- V2WTiO8 (space group Pm): PW91 mean atomic volume 10.7 Å^3/atom
- CuInSSe (space group Pmm2): WC theoretical bandgap energy 0.00 eV; vs measured: CuInSSe (I-42d): band gap 1.25 eV (powder, diffuse reflectance)
- ZrCrCSi (space group R3m): PET-OMat-S (machine-learned potential) C44 27.78 GPa, νH 0.369, polycrystalline longitudinal sound velocity 5.992 km s⁻¹, isotropic aggregate VS 2.730 km s⁻¹, Debye temperature from elastic constants 384.3 K
- NaLi2F3 (space group P2/m), -1% (010) biaxial strain: DFT-PBEsol mean atomic volume 9.5 Å^3/atom